compound	symmetry	experimental value	functional	result
orthorhombic NaCuHfSe$_3$	Cmcm	NaCuHfSe3 (P21/m): band gap = 1.3 eV (powder, diffuse reflectance)	HSE06	calculated band gap 1.09 eV
half-Heusler LiZnSb	-	-	HSE06	calculated direct band gap 1.60 eV
ZrI2	R3m	-	vdW-DF3-opt2	magnetization M 0.00 Bohr magnetons per atom
Y3CuC4	Immm	-	GGA-PBE	volume per atom 14.3 Å³ per atom